CoC2N2S2, sheet, +1.5% uniaxial strain in its plane, at right angles to a shortest lattice vector by PBE => unit cell dimension a 3.642 angstrom, length of lattice vector b 10.42 angstrom, mean NN distance 1.411 angstrom, out-of-plane distance between the outermost atoms 2.903 angstrom, minimum first-shell distance around N 1.177 angstrom, longest N bond length in the first coordination shell 1.177 angstrom
MgRuSn4 (space group I4/mcm), +2.4% biaxial strain in the (001) plane by PBE => unit cell dimension a 7.015 angstrom, lattice parameter c 11.26 angstrom, density 7.195 g/cm³, mean NN distance 2.888 angstrom, minimum first-shell distance around Ru 2.815 angstrom, longest Ru bond length in the first coordination shell 2.924 angstrom [lab value: unstrained MgRuSn4 (I4/mcm): a = 6.747, c = 11.181 Å (diffraction)]
orthorhombic SrSnO3 (space group Imma), +1.5% equibiaxial strain in (001) by PBE => unit cell dimension a 5.865 angstrom, length of lattice vector b 8.260 angstrom, lattice parameter c 5.765 angstrom, density 6.049 g/cm³, mean NN distance 2.177 angstrom, minimum first-shell distance around Sn 2.087 angstrom [lab value: unstrained SrSnO3 (perovskite, Pnma): density = 6.434 g/cm³ (from unit-cell volume)]
monoclinic Ge2SiN4 (space group Cc), +1.2% equibiaxial strain in (001) by PBEsol => unit cell dimension a 6.809 angstrom, length of lattice vector b 9.562 angstrom, lattice parameter c 5.781 angstrom, density 5.000 g/cm³, mean NN distance 1.788 angstrom, minimum first-shell distance around Ge 1.825 angstrom
trigonal ScIn2YN4 (space group P3m1), +3% equibiaxial strain in (11-20) by r2SCAN => unit cell dimension a 3.710 angstrom, lattice parameter c 11.29 angstrom, density 5.336 g/cm³, mean NN distance 2.168 angstrom, minimum first-shell distance around In 2.198 angstrom, longest In bond length in the first coordination shell 2.233 angstrom
V2WCN2 (space group Amm2) by PBEsol => unit cell dimension a 2.714 angstrom, length of lattice vector b 2.798 angstrom, lattice parameter c 14.37 angstrom, density 9.908 g/cm³, mean NN distance 2.090 angstrom, minimum first-shell distance around V 2.066 angstrom
InBr (space group Cmcm) by r2SCAN => unit cell dimension a 4.576 angstrom, length of lattice vector b 12.42 angstrom, lattice parameter c 4.580 angstrom, density 4.968 g/cm³, mean NN distance 2.990 angstrom [lab value: a = 4.46, b = 12.39, c = 4.73 Å (diffraction, on the paper's own axes), density = 4.96 g/cm³ (orthorhombic, 298 K)]
tetragonal ordered Hf0.25Zr0.75S2 (space group P4/mmm), pressure: 5 GPa by PBEsol => unit cell dimension a 4.310 angstrom, lattice parameter c 12.19 angstrom, density 5.199 g/cm³, mean NN distance 2.635 angstrom
triclinic Na2AgCoO3 (space group P-1) by PBE+U => unit cell dimension a 5.819 angstrom, length of lattice vector b 5.939 angstrom, lattice parameter c 6.266 angstrom
orthorhombic Ru4IrCu3Al6 (space group Amm2), +1.5% equibiaxial strain in (001) by r2SCAN => unit cell dimension a 3.060 angstrom, length of lattice vector b 4.186 angstrom, lattice parameter c 29.23 angstrom, density 8.418 g/cm³, mean NN distance 2.534 angstrom, minimum first-shell distance around Al 2.441 angstrom
monoclinic Hf2SnPtS8 (space group P2/m), -1.6% [100] uniaxial strain by PBE+D3(BJ) => unit cell dimension a 6.134 angstrom, length of lattice vector b 3.617 angstrom, lattice parameter c 11.25 angstrom, density 6.167 g/cm³, mean NN distance 2.471 angstrom, minimum first-shell distance around Hf 2.514 angstrom
Ba3SnO4, sheet, -1% uniaxial strain along a shortest lattice vector by PBEsol (remark: doubtful) => unit cell dimension a 4.631 angstrom
W4MoN5 (space group Cm), at 12 GPa by r2SCAN => unit cell dimension a 12.47 angstrom, length of lattice vector b 2.829 angstrom, lattice parameter c 5.685 angstrom, density 15.05 g/cm³, mean NN distance 2.152 angstrom, minimum first-shell distance around W 2.129 angstrom
hexagonal V2InC (space group P63/mmc), +1.5% equibiaxial strain in (0001) by r2SCAN => unit cell dimension a 3.054 angstrom, lattice parameter c 13.37 angstrom, density 7.032 g/cm³, mean NN distance 2.258 angstrom, minimum first-shell distance around In 2.910 angstrom, longest In bond length in the first coordination shell 3.054 angstrom
tetragonal ordered Ga0.4Al0.6As (space group I-4m2), -0.8% equibiaxial strain in (001) by PBE => unit cell dimension a 4.031 angstrom, lattice parameter c 28.83 angstrom, density 4.218 g/cm³, mean NN distance 2.476 angstrom, minimum first-shell distance around Ga 2.483 angstrom, longest Ga bond length in the first coordination shell 2.483 angstrom
V3Al (space group Pm-3n), spins ferromagnetic by PBE => unit cell dimension a 4.805 angstrom, density 5.383 g/cm³, mean NN distance 2.473 angstrom [lab value: V3Al (Pm-3n): a = 4.83 Å (X-ray powder diffraction)]